Computed values

## ZnGeSi2N4 in I-4, P = 8 GPa
DFT (r2SCAN) results
volume per atom: 11 Å3/atom

## cubic niobium nitride
DFT-PBEsol results
volume per atom: 11 Å3/atom
experiment: volume 10.52 Å³/atom (diffraction)

## Al3PAs2 in P3m1
GFN1-xTB (tight binding) results
volume per atom: 22 Å3/atom

## GaScAs2 in P3m1, P = 4 GPa
PET-OMat-S (machine-learned potential) results
volume per atom: 25 Å3/atom

## Mo4S7Se in Pm, -4.5% biaxial strain in the (001) plane
PET-MAD-S 1.6+D3(BJ) (machine-learned potential) results
volume per atom: 17 Å3/atom

## Ti6CN5 in P2/m, +3% uniaxial strain along [010]
DFT-PBEsol results
volume per atom: 10 Å3/atom

## HgSe2 in Pa-3
DFT-PBE results
volume per atom: 27 Å3/atom

## Ru2LaGe2 in I4/mmm
SevenNet-0 (machine-learned potential) results
volume per atom: 19 Å3/atom